Computed values

Q: What does DFT-HSE06 give for NaLiNpSe3 (P21/m)?
A: The computed E_g^dir is 2.09 eV.

Task: estimate the DFT-HSE06 result for CdTlSb (Pnma).
Answer: computed band gap 0.00 eV

Task: estimate the DFT-r2SCAN result for YbAgSn (P-6m2).
Answer: number of electrons in occupied 5d states per Yb atom 1.9, ytterbium 5d band centre (filled states only, Fermi level at zero) -3.29 eV, number of electrons in occupied 4f states per Yb atom 13.8, ytterbium 4f band centre (filled states only, Fermi level at zero) -0.20 eV, number of electrons in occupied 4d states per Ag atom 9.8 and silver 4d band centre (filled states only, Fermi level at zero) -5.18 eV

Task: estimate the r2SCAN+rVV10 result for Sn3TeSeS (P21/m).
Answer: elastic modulus c44 23.9 GPa, elastic modulus c55 14.9 GPa, elastic modulus c66 23.8 GPa, elastic modulus c15 4.8 GPa, elastic modulus c25 -4.9 GPa and elastic modulus c35 -3.8 GPa

Q: What does DFT-r2SCAN give for Na5Gd4Si4O16F (I-4)?
A: The computed band gap is 5.12 eV.

Q: What does DFT-r2SCAN give for TmPdAs (Pnma)?
A: The mean Bader basin volume V_Bader of Tm is 14.8 Å3, the mean Bader basin volume V_Bader of Pd is 19.1 Å3 and the mean Bader basin volume V_Bader of As is 21.7 Å3.

Task: estimate the DFT-r2SCAN result for Cu2InGe (P21/m).
Answer: elastic modulus c11 149 GPa, elastic modulus c12 73.4 GPa, elastic modulus c13 86.8 GPa, elastic modulus c22 155 GPa, elastic modulus c23 59.5 GPa and elastic modulus c33 104 GPa

Task: estimate the r2SCAN+U result for MnP2O7 (P-1).
Answer: cell volume per atom 12.1 Å^3/atom

Q: What does DFT-r2SCAN give for Ba6PuO8 (Fm-3m)?
A: The formation enthalpy is -2.93 eV per atom.

Task: estimate the DFT-HSE06 result for Sr2Cu2ZnO2Se2 (I4/mmm).
Answer: computed band gap 1.94 eV
When Sr2Cu2ZnO2Se2 (I4/mmm) is measured, the band gap is 2.16 eV (powder, diffuse reflectance).

Q: What does DFT-r2SCAN give for Cr2Pd9Bi (P4/mmm)?
A: The total magnetic moment per atom is 0.00 Bohr magnetons per atom.

Q: What does DFT-r2SCAN give for NaAu(SO4)2 (P21/c)?
A: The m_e*[100] is 7.9 m₀.